Calculated properties

We ran LDA on the PdPtSi$_4$(11$\bar{2}$0) surface (space group R$\bar{3}$m, no. 166) (6.1 Å slab) and found that its electronic density of states near the Fermi level (within about 0.2 eV) is 0.395 states/eV per atom.
When a neutral Ga vacancy in Ti2GaC (space group R-3m) (64-atom cell, from the pure elements) is calculated with r2SCAN, the defect formation energy is 2.16 eV.
When PtTeSe4 (space group P-1) is calculated with r²SCAN+D3(BJ), the lowest zone-centre optic mode frequency (negative when imaginary) is 70.20 cm-1.
We ran PBEsol on Ba$_8$FeGa$_3$Se$_4$ (space group Cm, no. 8) and found that its heat of formation is -1.04 eV per atom.
We ran PET-OMAD-S (machine-learned potential) on lead substituting for indium (site 2 of 3) in AgBa$_2$In$_4$Pd$_3$ (space group C222, no. 21) (1-in-12 replacement) and found that its substitution energy E$_{sub}$ is 0.25 eV.
When a 2D slab of rhombohedral SiSbTe3 (space group #148) (4 layers) is calculated with HSE12s, the EA is 3.99 eV.
When a neutral arsenic-on-indium antisite (site 5 of 6) in AsIn$_6$N$_4$P (space group P3m1, no. 156) (simulation box of 36 atoms) is calculated with r2SCAN, the average outward relaxation of the first-neighbor shell around the defect is -0.034 angstrom and the displacement d$_{max}$ of the most displaced host atom is 0.255 angstrom.
When the C$_4$MoNbTi$_2$(11$\bar{2}$0) surface (space group R$\bar{3}$m, no. 166) (4.6 Å slab) is calculated with r²SCAN+SOC, the electronic density of states near the Fermi level (within about 0.2 eV) is 0.460 states/eV per atom.
We ran r²SCAN+rVV10 on NiPo (space group P63/mmc) and found that its electronic density of states near the Fermi level (within about 0.4 eV) is 0.615 states/eV per atom.
When the ordered MgSe$_{0.5}$Te$_{0.5}$(11$\bar{2}$0) surface (space group R$\bar{3}$m, no. 166) (12.1 Å slab) is calculated with LDA, the calculated band gap E$_g$ is 0.84 eV.
We ran HSE06 on tin substituting for silicon (site 2 of 2) in ordered Ge$_{0.8}$Si$_{0.2}$ (space group Cm, no. 8) (1-in-6 replacement) and found that its calculated maximum gap around the Fermi energy is 0.913 eV and its calculated gap between the highest occupied and lowest unoccupied levels is 0.913 eV. Experimentally, undoped Ge0.8Si0.2 (diamond, random alloy, Fd-3m) has a band gap of 0.85 eV (300 K).
We ran rVV10 on a neutral missing tungsten atom (site 2 of 3) in S$_7$SeSnW$_3$ (space group P3m1, no. 156) (36-atom host supercell, chemical potentials taken from the elemental phases) and found that its defect formation energy is 4.45 eV.
When neutral fluorine at an interstitial site in InLiO$_8$Rh$_4$ (space group F$\bar{4}$3m, no. 216) (simulation box of 28 atoms) is calculated with rev-vdW-DF2, the calculated maximum gap around the Fermi energy is 0.398 eV and the calculated gap between the highest occupied and lowest unoccupied levels is 0.000 eV.
When Ge substituting for In in Hf4ZnInC2 (space group P-6m2) (1 in 4) is calculated with HSE06, the substitution energy E$_{sub}$ is -0.19 eV.
When a neutral missing bromine atom (site 2 of 2) in AgBr$_6$Na$_2$Sb (space group R3, no. 146) (simulation box of 30 atoms) is calculated with AM05, the total magnetization of the cell is 1 μB and the maximum atom-resolved spin moment is 0.684 μB.
We ran r2SCAN on cadmium substituting for silver (13-fold site) in Ag$_2$Al$_4$Cu$_3$Ti (space group Cm, no. 8) (1-in-6 replacement) and found that its substitution energy E$_{sub}$ is 0.37 eV.